| Compound | Space group | Case | measured | Theory | Remark | Result |
|---|---|---|---|---|---|---|
| BiAlNb<sub>6</sub> | Pm-3 | - | - | DFT-PBEsol | - | volume 17.9 Å³ per atom |
| NbZr<sub>5</sub> | Pmm2 | - | - | DFT-PBE | doubtful: it includes the strain energy of another functional's geometry | ΔE<sub>f</sub> 0.08 eV per atom |
| SnGa<sub>4</sub>O<sub>8</sub> | C2/m | (100)-plane biaxial strain: +4.5%, cell clamped out of plane | - | GFN1-xTB (tight binding) | - | energy relative to the unstrained structure 39.25 meV/atom; mean in-plane normal stress in the tension-positive convention 10.95 GPa |
| ZnMg<sub>2</sub>O<sub>3</sub> | P3m1 | ε<sub>biax</sub> = +1.6% in the (0001) plane | - | DFT (LDA) | - | a-axis length 3.290 angstrom; c-axis lattice parameter 14.78 angstrom; mass density 3.883 g/cc; mean NN distance 1.961 angstrom; minimum first-shell coordination distance d<sub>min</sub> of O 1.952 angstrom; largest O–ligand distance in the first coordination shell 1.991 angstrom |
| K<sub>5</sub>PH<sub>2</sub> | P4/mmm | - | - | HSE06@PBE | - | theoretical bandgap 1.22 eV |
| silicon carbide | P3m1 | - | SiC (R3m): volume 10.36 Å³/atom (diffraction) | GFN1-xTB (tight binding) | doubtful: it relaxed to a cell whose proportions differ from the given one's by over 8% | volume 11.9 Å³ per atom |
| MoTi<sub>6</sub>Sc | P-6m2 | - | - | DFT-PBEsol | - | volume 17.0 Å³ per atom |
| NbTaC2 | P4/mmm | - | - | DFT (LDA) | - | elastic stiffness constant C<sub>13</sub> 110.1 GPa; elastic stiffness constant C<sub>33</sub> 849.8 GPa; elastic stiffness constant C<sub>44</sub> 200.3 GPa; Poisson's ratio ν<sub>H</sub> in the Hill approximation 0.208; longitudinal sound velocity v<sub>l</sub> (polycrystalline) 7.768 km s⁻¹; polycrystalline shear wave velocity 4.716 km s⁻¹ |
| silver | Fm-3m | at 2.5 GPa | Ag (Fm-3m) at ambient pressure: volume 17.05 Å³/atom (293 K, diffraction) | MACE-MPA-0 (machine-learned potential) | - | volume 17.5 Å³ per atom |
| SrCaPb2O6 | P4/mmm | on the lattice of SrCaZr2O6 | - | DFT-r2SCAN | - | near-Fermi-level density of states (DOS, window half-width ≈ 0.2 eV) 0.022 states/eV per atom |
| CoFe<sub>6</sub> | C2/m | uniaxially strained by -1.5% along [001], zero transverse strain | - | DFT-PBE | - | magnetic moment 2.29 Bohr magnetons per atom |
| AlBNP | P3m1 | ε<sub>biax</sub> = -1% in the (0001) plane | - | DFT-r2SCAN | - | m<sub>e</sub>* 0.42 mₑ |
| FePtAuNi | Pmmm | at 2 GPa | - | DFT-PBE | - | theoretical bandgap 0.00 eV |
| ordered ZnTe<sub>0.25</sub>Se<sub>0.75</sub> | P-43m | - | - | PET-OMat-S (machine-learned potential) | - | volume 25.1 Å³ per atom |
| Sn4GeSeTe4 | R3m | +2.4% biaxial strain in the (0001) plane | - | DFT-PBEsol | - | a-axis length 4.442 angstrom; c-axis lattice parameter 52.25 angstrom; mass density 6.344 g/cc; mean NN distance 3.026 angstrom; minimum first-shell coordination distance d<sub>min</sub> of Ge 2.956 angstrom; largest Ge–ligand distance in the first coordination shell 2.992 angstrom |
| ordered Si<sub>0.75</sub>Ge<sub>0.25</sub> | P-4m2 | - | Si0.75Ge0.25 (diamond-type random alloy, Fd-3m): highest zone-centre phonon 502 cm⁻¹ (film, 300 K, Raman scattering) | MACE-MPA-0 (machine-learned potential) | without LO-TO splitting | highest optical phonon frequency at Γ 397 cm-1 |
| NiCo<sub>3</sub>Si<sub>8</sub> | Pm-3m | at 8 GPa | - | DFT-PBEsol | - | near-Fermi-level density of states (DOS, window half-width ≈ 0.4 eV) 0.278 states/eV per atom |
| NbTi<sub>3</sub>ZrN<sub>5</sub> | I4mm | - | - | DFT-PBE | - | volume 10.4 Å³ per atom |
| MoW<sub>2</sub>GeSi<sub>5</sub> | Cm | - | - | DFT-r2SCAN | - | volume 13.7 Å³ per atom |
| CrWO<sub>6</sub> | P4/mmm | ε<sub>biax</sub> = -3% in the (001) plane | - | DFT-r2SCAN | - | mean in-plane normal stress in the tension-positive convention -22.17 GPa |
| Mn2P2S3Se3 | R3 | -0.5% biaxial strain in the (0001) plane | - | rev-vdW-DF2 | - | magnetic moment 0.00 Bohr magnetons per atom |
| Sn<sub>8</sub>Ni<sub>3</sub>Au<sub>5</sub> | P-3m1 | - | - | DFT-r2SCAN | doubtful: it includes the strain energy of another functional's geometry | ΔE<sub>f</sub> -0.20 eV per atom |
| WMoS4 | P-6m2 | - | - | rVV10 | - | volume 18.6 Å³ per atom |
| WLa<sub>2</sub>MgO<sub>6</sub> | R-3 | - | - | DFT-r2SCAN | - | volume 12.5 Å³ per atom |